We ran HSE06 on CeLuGa2O6 (R32) and found that its maximum local spin moment is 0.977 Bohr magnetons. We ran LDA on Ga_P⁰ (next to 4 In) in orthorhombic In₂GaP₃ (No. 31) (24-atom cell) and found that its maximum local spin moment is 0.000 Bohr magnetons. When a two-dimensional structure of monoclinic RuInI₆ (No. 5) (1 layer) is calculated with PBEsol+SOC, the maximum local spin moment is 0.659 Bohr magnetons and the maximum absolute site-resolved orbital moment m_orb is 0.208 Bohr magnetons. When tetragonal Rb₂KVOF₅ (No. 107) is calculated with vdW-DF2, the maximum local spin moment is 0.977 Bohr magnetons. When cubic MgV₄S₈ (No. 216) is calculated with r²SCAN+rVV10, the maximum local spin moment is 1.483 Bohr magnetons. When monoclinic La₂NiPtO₆ (No. 12) is calculated with SOGGA (remark: not the ground state), the maximum local spin moment is 1.432 Bohr magnetons. We ran DSH on Sb_Si in monoclinic Cu₂CdSiSe₂Te₂ (No. 5) (1 in 5) and found that its maximum local spin moment is 0.143 Bohr magnetons. We ran PBEsol on a (100) slab of tetragonal Li₂EuGeS₄ (No. 121) (13.0 Å film) and found that its maximum local spin moment is 6.827 Bohr magnetons. When kagome-staircase Ni₃V₂O₈ is calculated with optB88-vdW, the maximum local spin moment is 1.509 Bohr magnetons. As measured, it has an ordered moment of 2.4 μB (single crystal, for Ni, 0.1 K, single-crystal neutron diffraction). When a two-dimensional structure of rhombohedral MnS₂ (No. 166) (1 layer) is calculated with HSE06, the maximum local spin moment is 3.421 Bohr magnetons. We ran PBEsol+SOC on rhombohedral NaRuF₆ (No. 148) and found that its maximum local spin moment is 2.056 Bohr magnetons and its maximum absolute site-resolved orbital moment m_orb is 0.041 Bohr magnetons. We ran HSE06 on a (110) slab of monoclinic TiTa₂Se₄ (No. 12) (13.1 Å film) and found that its maximum local spin moment is 1.413 Bohr magnetons. We ran r2SCAN on Sr2CoReO6 (P21/c) (remark: not the ground state) and found that its maximum local spin moment is 2.570 Bohr magnetons. We ran HISS on a (101̄0) slab of rhombohedral MoBiF₆ (No. 148) (4.9 Å film) and found that its maximum local spin moment is 2.001 Bohr magnetons. We ran HSE06 on trigonal MnCr₂O₈ (No. 147) and found that its maximum local spin moment is 2.666 Bohr magnetons. When a neutral O interstitial in Ag3MnP2O8 (P-1) (42-atom cell) is calculated with r2SCAN, the maximum local spin moment is 3.484 Bohr magnetons.